DFT results

Within DFT (r2SCAN), cubic N3Zr4 (Pm-3m, No. 221) (remark: the magnetic order is undecided) is found to have a maximum magnetic moment on an individual atom of 0.09 μ_B, a magnetic polarization J of 0.09 T, a magnitude of the spin polarization at the Fermi level of 4 % and a lowest energy among non-FM spin configurations, referenced to FM of 1 meV per magnetic atom. Within r2SCAN+rVV10, orthorhombic NNbO (Pbca, No. 61) is found to have a rigidity modulus of 130 GPa and a Young's modulus (Y) of 339 GPa. Within hybrid DFT (HSE06), Ba3RuOH6 (P4/mbm) is found to have a computed bandgap of 0.00 eV. Within hybrid DFT (HSE06), monoclinic At6Li3Lu (C2/m, No. 12) is found to have a computed bandgap of 3.59 eV. Within r2SCANh, monoclinic O6WY2 is found to have a cell volume per atom of 12.4 Å³/atom. When O6WY2 (P212121) is measured, the volume is 12.98 Å³/atom (diffraction). orthorhombic CuO6Ta2 (Pmmm, No. 47) was studied in r2SCAN+U, where its maximum magnetic moment on an individual atom equals 0.71 μ_B, its magnetic polarization J equals 0.05 T and its lowest energy among non-FM spin configurations, referenced to FM equals -2 meV per magnetic atom. trigonal N2SrZn2 (P-3m1, No. 164) was studied in hybrid DFT (HSE06), where its computed smallest direct gap equals 1.65 eV, its crystallographic density D_x equals 6.09 g/cm3 and its E_hull (compound itself excluded from the hull) equals 14 meV per atom. In the lab, it shows a band gap of 1.6 eV (powder). Within DFT (r2SCAN), triclinic Hg2Mo2O7 (P-1, No. 2) is found to have a cell volume per atom of 15.8 Å³/atom. Within r2SCAN+rVV10, the (11-22) surface of InTe (P63/mmc) is found to have an E_surf of 0.44 J/m^2. Within r2SCAN+rVV10, rhombohedral Hf3Nb3Sb2 (R32, No. 155) is found to have a rigidity modulus of 44 GPa and a Young's modulus (Y) of 120 GPa. Within optB86b-vdW, hexagonal NaPt2S3 (P6_3mc, No. 186) is found to have a computed bandgap of 1.22 eV. Within DFT (r2SCAN), a (210) slab of orthorhombic BCoFe (Fmmm, No. 69) is found to have an E_surf of 2.83 J/m^2. GaO (Pnnm) was studied in r2SCAN with independent particles and HSE06's gap, at long wavelengths, where its long-wavelength birefringence in the independent-particle approximation equals 0.171 and its independent-particle refractive index in the long-wavelength limit equals 1.99. Within DFT (r2SCAN), monoclinic Ag6Al4Ge2O12Sr (Cm, No. 8) is found to have a spectral width of the transparent region above the lowest plasmon frequency of 1.57 eV, a spectral bandwidth of optical hyperbolicity of 1.83 eV, a CIELAB chroma C*_ab of 54, a lightness in CIE L*a*b* colour space of 56, a colour coordinate a* of 44 and a CIELAB b* of 33. A (105) slab of tetragonal As2Ga3In3P4 (I-42d, No. 122) was studied in DFT (r2SCAN), where its E_surf equals 0.83 J/m^2. Within DFT (r2SCAN), monoclinic Ga2Li5Mg5 (C2/m, No. 12) is found to have a magnetization M of 0.00 μB/atom. Within DFT (r2SCAN), cubic AgMgSn (F-43m, No. 216) is found to have a spectral width of the transparent region above the lowest plasmon frequency of 0.00 eV, a spectral bandwidth of optical hyperbolicity of 0.00 eV, a CIELAB chroma C*_ab of 31, a lightness in CIE L*a*b* colour space of 60, a colour coordinate a* of 2 and a CIELAB b* of -31. tetragonal NOTiV (P4/mmm, No. 123) was studied in DFT (r2SCAN), where its maximum magnetic moment on an individual atom equals 1.78 μ_B, its magnetic polarization J equals 0.00 T, its magnitude of the spin polarization at the Fermi level equals 0.00 % and its lowest energy among non-FM spin configurations, referenced to FM equals -147 meV per magnetic atom. Within DFT (r2SCAN), monoclinic CoFeP2 (P2_1/c, No. 14) is found to have a bulk modulus B_0 of 214 GPa. Within phonons at Γ and the response to a field (r2SCAN+rVV10), ZrBr2 (R-3m) (temperature: 600, bands: hse06, carriers: electrons, doping: 19) is found to have a static dielectric constant used in AMSET of 9.9 and an effective polar phonon frequency in energy units of 31 meV. Within DFT (r2SCAN), hexagonal La5Mg2N6 (P6_3/mmc, No. 194) is found to have a crystallographic density D_x of 6.24 g/cm3, an E_hull (compound itself excluded from the hull) of 34 meV per atom, a cohesive energy of the solid of 5.31 eV per atom and a total density of states (TDOS) at E_F of 0.20 per eV per atom. Within DFT (r2SCAN), the (103) surface of Ca4LaBi3O (P4/mmm) is found to have an E_surf of 0.88 J/m^2. Within hybrid DFT (HSE06), monoclinic Ag4La2Te8ThTl2 (C2/m, No. 12) is found to have a computed bandgap of 1.87 eV. tetragonal F4Ge (I4/mmm, No. 139) was studied in hybrid DFT (HSE06), where its computed bandgap equals 6.12 eV. Within r2SCAN+rVV10, SrCuAsH (P4/nmm) is found to have a magnetization M of 0.00 μB/atom. Within DFT (r2SCAN), tetragonal AsIZn2 (I-42d, No. 122) (carriers: holes, per-atom: 0.05) is found to have a r2SCAN-calculated critical temperature for superconductivity at a hole doping level of 0.05 per atom of 1.0 K, a r2SCAN superconducting transition temperature from anisotropic theory with 0.05 holes per atom of 1.0 K, a λ (r2SCAN, 0.05 holes/atom) of 0.50 and a logarithmic average frequency of the Eliashberg function α²F(ω) from r2SCAN with 0.05 doped holes per atom of 8.5 meV. rhombohedral GeHfIr2Li2SiTi (R3m, No. 160) was studied in DFT (r2SCAN), where its crystallographic density D_x equals 10.63 g/cm3 and its cohesive energy of the solid equals 5.46 eV per atom. Within an independent-particle absorption spectrum (r2SCAN, shifted to HSE06's gap), rhombohedral NbO6Pb2Sc (R3, No. 146) is found to have a computed energy of the absorption threshold above the fundamental gap of 0.06 eV, a Δn(589 nm) of 0.047 and a refractive index at a wavelength of 589 nm of 2.46. Within PBE0, tetragonal CsO4Re (I4_1/a, No. 88) is found to have a computed bandgap of 6.89 eV. Within r2SCAN, from the Fermi surface, rhombohedral Cu3S2Se (R-3m, No. 166) is found to have an average plasma frequency of 3.98 eV. trigonal CaMgNaSbTe (P3m1, No. 156) was studied in DFT (r2SCAN), where its rigidity modulus equals 22 GPa and its Young's modulus (Y) equals 54 GPa. Within PBEsol, from the optical spectrum, Be12SiB6 (P3m1) (wavelength: 633, thickness: 10) is found to have an ω_p,intra of 4.37 eV.